Computed values

## HfMoCSi [R3m]
PET-MAD-S 1.6 (machine-learned potential) results
C44: 97.26 GPa
Poisson's ratio (Voigt–Reuss–Hill average): 0.296
longitudinal acoustic velocity (polycrystalline average): 5.836 km/s
aggregate shear-wave velocity V_S: 3.143 km/s
elastic Debye temperature θ_D: 432.6 K

## Ga3NPAs [P3m1, trigonal]
MACE-MPA-0 (machine-learned potential) results
C44: 34.88 GPa
Poisson's ratio (Voigt–Reuss–Hill average): 0.311
empirically predicted hardness H_V: 5.167 GPa
longitudinal acoustic velocity (polycrystalline average): 5.063 km/s
aggregate shear-wave velocity V_S: 2.651 km/s
elastic Debye temperature θ_D: 332.6 K

## VTaC2 [P4/mmm, tetragonal], in the unit cell of TaNbC2
PET-OMat-S (machine-learned potential) results
C44: 138.3 GPa

## AlCu2Mo [P4/mmm, tetragonal]
MACE-MPA-0 (machine-learned potential) results
C44: 112.8 GPa
Poisson's ratio (Voigt–Reuss–Hill average): 0.357
longitudinal acoustic velocity (polycrystalline average): 5.697 km/s
aggregate shear-wave velocity V_S: 2.690 km/s
elastic Debye temperature θ_D: 380.7 K

## iron(III) telluride [P-31c, trigonal]
PET-OMat-S (machine-learned potential) results
C44: 44.17 GPa
Poisson's ratio (Voigt–Reuss–Hill average): 0.277
longitudinal acoustic velocity (polycrystalline average): 3.962 km/s
aggregate shear-wave velocity V_S: 2.201 km/s
elastic Debye temperature θ_D: 266.4 K

## LiMg2Hg [Fm-3m]
GGA-PBE results
C44: 47.13 GPa
Poisson's ratio (Voigt–Reuss–Hill average): 0.239
longitudinal acoustic velocity (polycrystalline average): 3.823 km/s
aggregate shear-wave velocity V_S: 2.238 km/s
elastic Debye temperature θ_D: 274.0 K

## ordered W0.75Mo0.25Fe2 [P3m1, trigonal]
SevenNet-0 (machine-learned potential) results
C44: 69.30 GPa

## SnSi3CGe3 [R3m, rhombohedral]
PET-OMat-S (machine-learned potential) results
C44: 38.93 GPa
Poisson's ratio (Voigt–Reuss–Hill average): 0.255
empirically predicted hardness H_V: 6.917 GPa
longitudinal acoustic velocity (polycrystalline average): 5.579 km/s
aggregate shear-wave velocity V_S: 3.199 km/s
elastic Debye temperature θ_D: 389.3 K

## W3MoGe3Si5 [P4mm]
PET-OMAD-S (machine-learned potential) results
C44: 152.6 GPa

## germanium dioxide [P4_2/mnm, tetragonal], in the unit cell of TiO2
MACE-MPA-0+D3(BJ) (machine-learned potential) results
C44: 114.6 GPa
Poisson's ratio (Voigt–Reuss–Hill average): 0.173
longitudinal acoustic velocity (polycrystalline average): 6.965 km/s
aggregate shear-wave velocity V_S: 4.380 km/s
elastic Debye temperature θ_D: 656.0 K
experiment: unstrained GeO2 (P42/mnm): C44 = 161.5 GPa (single crystal, ultrasonics); unstrained GeO2 (rutile, P42/mnm): Poisson's ratio = 0.256 (293 K, Hill average of single-crystal elastic constants, ultrasonic pulse), longitudinal speed of sound = 8.56 km/s (298 K), transverse speed of sound = 4.85 km/s (polycrystal); unstrained GeO2 (tetragonal, P42/mnm): Debye temperature = 870 K

## Ge3Sb4 [P31c]
MACE-MPA-0 (machine-learned potential) results
C44: 6.59 GPa
Poisson's ratio (Voigt–Reuss–Hill average): 0.394
longitudinal acoustic velocity (polycrystalline average): 2.661 km/s
aggregate shear-wave velocity V_S: 1.112 km/s
elastic Debye temperature θ_D: 118.5 K

## rock-salt HfN [Fm-3m]
GGA-PBE results
C44: 115.7 GPa
Poisson's ratio (Voigt–Reuss–Hill average): 0.259
longitudinal acoustic velocity (polycrystalline average): 5.915 km/s
aggregate shear-wave velocity V_S: 3.375 km/s
elastic Debye temperature θ_D: 491.7 K
experiment: C44 = 150 GPa (rock salt), Poisson's ratio = 0.28 (sound velocity), Debye temperature = 421 K (B1, calorimetric, computed per mole of metal atoms only, low-temperature specific heat)

## aluminum [Fm-3m, cubic]
r²SCAN results
C44: 48.19 GPa
Poisson's ratio (Voigt–Reuss–Hill average): 0.295
longitudinal acoustic velocity (polycrystalline average): 7.332 km/s
aggregate shear-wave velocity V_S: 3.951 km/s
elastic Debye temperature θ_D: 522.0 K
experiment: C44 = 28.5 GPa (single crystal, 293 K, ultrasonic), Poisson's ratio = 0.35 (polycrystal, 295 K), longitudinal speed of sound = 6320 m/s (acoustic wave velocities), transverse speed of sound = 3.04 km/s (polycrystal, 295 K), Debye temperature = 375 K

## Ga3PAsSb [P3m1, trigonal], in the unit cell of In3PAsSb
GGA-PBEsol results
remark: doubtful
C44: 23.36 GPa
Poisson's ratio (Voigt–Reuss–Hill average): 0.134
longitudinal acoustic velocity (polycrystalline average): 3.244 km/s
aggregate shear-wave velocity V_S: 2.109 km/s
elastic Debye temperature θ_D: 223.3 K

## InSbI6 [R3, rhombohedral]
PET-MAD-S 1.6+D3(BJ) (machine-learned potential) results
C44: 6.63 GPa
Poisson's ratio (Voigt–Reuss–Hill average): 0.224

## Al2InScO6 [R3, rhombohedral]
MACE-MPA-0 (machine-learned potential) results
C44: 92.43 GPa
Poisson's ratio (Voigt–Reuss–Hill average): 0.261
longitudinal acoustic velocity (polycrystalline average): 7.735 km/s
aggregate shear-wave velocity V_S: 4.401 km/s
elastic Debye temperature θ_D: 669.5 K

## Pb3Ge2Sn [P3m1, trigonal]
PET-OMAD-S (machine-learned potential) results
C44: 10.47 GPa

## Pb2SrBaO6 [P4/mmm, tetragonal]
SevenNet-l3i5 (machine-learned potential) results
C44: 45.04 GPa
Poisson's ratio (Voigt–Reuss–Hill average): 0.276
longitudinal acoustic velocity (polycrystalline average): 4.906 km/s
aggregate shear-wave velocity V_S: 2.731 km/s
elastic Debye temperature θ_D: 358.0 K

## WSnTe8 [P422, tetragonal]
PET-OMat-S (machine-learned potential) results
C44: 1.79 GPa

## HgCdSTe [P3m1, trigonal]
GGA-PBE results
remark: doubtful
C44: 11.42 GPa
Poisson's ratio (Voigt–Reuss–Hill average): 0.365
longitudinal acoustic velocity (polycrystalline average): 3.003 km/s
aggregate shear-wave velocity V_S: 1.385 km/s
elastic Debye temperature θ_D: 147.3 K

## AlGaAsSb [P3m1, trigonal]
SevenNet-0+D3(BJ) (machine-learned potential) results
C44: 15.46 GPa
Poisson's ratio (Voigt–Reuss–Hill average): 0.344
empirically predicted hardness H_V: 2.952 GPa
longitudinal acoustic velocity (polycrystalline average): 4.161 km/s
aggregate shear-wave velocity V_S: 2.030 km/s
elastic Debye temperature θ_D: 230.1 K

## B1 zirconium nitride
r²SCAN results
C44: 128.1 GPa
experiment: C44 = 138 GPa (295 K, neutron scattering)

## MgZn5STe5 [P3m1], on the lattice of CdZn5STe5
PET-MAD-S 1.6 (machine-learned potential) results
C44: 17.59 GPa
Poisson's ratio (Voigt–Reuss–Hill average): 0.292
longitudinal acoustic velocity (polycrystalline average): 3.838 km/s
aggregate shear-wave velocity V_S: 2.080 km/s
elastic Debye temperature θ_D: 227.6 K

## ordered Ge0.2Si0.8 [R-3m, rhombohedral]
GFN1-xTB (tight binding) results
C44: 38.51 GPa